First-principles data

Q: What does HSE06 give for Sc3GaN4 [No. 15]?
A: The computed band gap is 1.75 eV.

Q: What does vdW-DF3-opt1 give for the (010) surface of La6PtZn5 [No. 65] (thickness t = 7.8 Å)?
A: The computed band gap is 0.00 eV.

Q: What does r²SCAN give for BeAg2SiTe3Se [No. 1]?
A: The computed band gap is 1.38 eV.

Q: What does LDA give for Sn2ZrF8 [No. 12]?
A: The computed band gap is 3.67 eV.

Q: What does HISS give for Y2Fe2CSi2 [No. 12]?
A: The computed band gap is 0.00 eV.
When Y2Fe2CSi2 (C2/m) is measured, the band gap is 0 eV (a metal, no gap).

Task: estimate the sX-LDA result for GaAlSe3 [No. 9].
Answer: computed band gap 2.11 eV

Q: What does PBE0 give for ZnTeO3 [No. 62]?
A: The computed band gap is 5.18 eV.

Q: What does HSE06 give for the (110) surface of Au5CuBi4 [I4] (18.2 Å film)?
A: The computed band gap is 0.00 eV.